First-principles data

compound; symmetry; functional; calculated Eg [eV]; experimental value
RbY2Cu3S5; #63; HSE; 2.47; -
La2MgPd; #123; r²SCAN; 0.00; -
GdRhCl6; C2; HSE; 3.31; -
PbHfGe2O7; #5; HSE; 4.81; -
Ba2FeZrO6; #225; HSE; 0.00; -
lanthanum monotelluride; #194; HSE; 0.00; LaTe (NaCl type, Fm-3m): band gap 0 eV (a metal, no gap)
Ca2UPuN4; #10; HSE; 0.55; -
ZnMn3F8; C222; HSE; 4.62; -
tantalum pentafluoride; #15; HSE; 7.30; -
C6H2Ag2N2O4; #78; HSE; 2.82; -
Y3RhSn2; #62; HSE; 0.00; -
RbLiNpSe3; #63; HSE; 1.98; -
Ba2YInTe5; Cmc21; HSE; 1.40; band gap 1.36 eV (powder, diffuse reflectance)
Rb2(O2)Br; #12; HSE; 2.76; -
Tl2SrUSe4; #10; HSE; 1.49; -
La3AuZn3; #44; r²SCAN; 0.00; -